DFT results

We ran DFT-PBE on GaAl2PAs2 (I-4m2) and found that its a-axis length is 4.005 Å, its unit cell dimension c is 16.95 Å, its density ρ is 3.719 g cm⁻³ and its ⟨dNN⟩ is 2.440 Å.
When ordered Mg₀.₅Zn₀.₅Te (P3m1) ((0001) biaxial strain, ε = +1.2%) is calculated with DFT-PBEsol, the strain perpendicular to the (0001) plane is -0.835 %.
We ran rVV10 on MoReTe4 (P-6m2) and found that its cell volume per atom is 27.0 Å^3/atom.
When SnCSe₄ (C2/m) is calculated with DFT-PBEsol, the DOS within ~0.4 eV of EF is 0.390 states/eV per atom.
When B2 RuAl (Pm-3m) is calculated with DFT-PBE, the cell volume per atom is 13.5 Å^3/atom. Experimentally, it has a volume of 13.39 Å³/atom (diffraction).
We ran MS2 on SnGe₂Te₃ (Immm) (remark: doubtful: it includes the strain energy of another functional's geometry) and found that its formation energy per atom is -0.12 eV per atom.
When InSc₃Al₂N₆ (Cm) (with the lattice vectors of InGa₃Al₂N₆) is calculated with DFT-PBEsol, the ⟨dNN⟩ is 1.930 Å and the Sc-site bond length averaged over the 4 nearest neighbours is 2.017 Å.
We ran DFT-PBEsol on TiHfCO (R3m) and found that its DOS within ~0.2 eV of EF is 0.349 states/eV per atom, its average band velocity magnitude at EF is 5.442 10⁵ m/s, its Drude ħω_p (rms average over x, y and z) is 5.546 eV, its ωp (basal plane) is 6.317 eV, its intraband plasma frequency ωp (E ∥ c) is 3.531 eV and its orientation-averaged ρλ product is 10.76 10⁻¹⁶ Ω m².
We ran DFT-PBEsol on Rb2KAsF6 (Fm-3m) and found that its harmonic average of the effective mass of holes over crystal directions is 1.919 m0.
We ran DFT-PBEsol on elemental iron (Fm3̄m) (remark: doubtful) and found that its cell volume per atom is 9.9 Å^3/atom. Experimentally, Fe (Fm-3m) has a volume of 11.58 Å³/atom (diffraction).
We ran MACE-MPA-0 (machine-learned potential) on CuPdCo4Pt2 (P2/m) and found that its G_Hill is 88.63 GPa and its E_Hill is 231.3 GPa.
We ran DFT-PBEsol on Pb₃ZrTi₂O₉ (Pmm2) ((010) biaxial strain, ε = -3%) and found that its energy relative to the unstrained structure is 16.11 meV/atom and its mean biaxial stress (tension positive) is -6.650 GPa.
We ran DFT-PBE on manganese mononitride (I4̄m2) ((001) biaxial strain, ε = -1.5%) and found that its cell volume per atom is 9.9 Å^3/atom.
When AuAg3In (R3m) (-0.75% biaxial strain in the (0001) plane) is calculated with DFT-r2SCAN (remark: doubtful), the DOS within ~0.2 eV of EF is 0.319 states/eV per atom and the energy relative to the unstrained structure is 0.840 meV/atom.
We ran DFT-PBE on Y₅Mn₄Rh₁₁B₄ (P4/mmm) and found that its highest spin moment of any atom is 2.780 μ_B.
When KCrSe₂ (R3̄m) is calculated with SCAN, the highest spin moment of any atom is 3.137 μ_B.
We ran DFT-PBE on Tl₂BiSbTe₄ (C2/m) and found that its a-axis length is 16.04 Å, its unit-cell parameter b is 4.533 Å, its unit cell dimension c is 7.852 Å, its density ρ is 7.367 g cm⁻³, its ⟨dNN⟩ is 3.198 Å and its angle β between the conventional lattice vectors a and c is 99.36 degrees.
We ran DFT-PBE on NbVZn6 (P4/mmm) (+1.5% biaxial strain in the (001) plane) and found that its a-axis length is 3.942 Å, its unit cell dimension c is 7.619 Å, its density ρ is 7.519 g cm⁻³, its ⟨dNN⟩ is 2.721 Å, its shortest V–X distance (X in the first shell) is 2.701 Å and its first-shell V bond distance (max.) is 2.787 Å.
We ran DFT-PBEsol on CaGa2SnO6 (R-3) (at 3 GPa) and found that its density ρ is 5.181 g cm⁻³, its ⟨dNN⟩ is 1.983 Å and its Ga-site bond length averaged over the 3 nearest neighbours is 1.928 Å.
When ZrNi₅ (F4̄3m) is calculated with DFT-PBEsol, the DOS within ~0.2 eV of EF is 1.155 states/eV per atom.
When Ru2CoPd (P4/mmm) is calculated with DFT (LDA) (remark: doubtful), the net magnetization is 0.31 μ_B/atom.
When Pb₃Ti₂SnO₉ (Pm) (+2.25% biaxial strain parallel to (001), zero out-of-plane strain) is calculated with DFT-r2SCAN, the ⟨dNN⟩ is 2.036 Å, the shortest Ti–X distance (X in the first shell) is 1.773 Å and the first-shell Ti bond distance (max.) is 2.297 Å.
We ran DFT-PBEsol on rutile tungsten(IV) oxide and found that its bulk elastic modulus is 314 GPa.
We ran DFT-r2SCAN on zirconium oxide sulfide (F4̄3m) and found that its harmonic average of the effective mass of holes over crystal directions is 0.550 m0.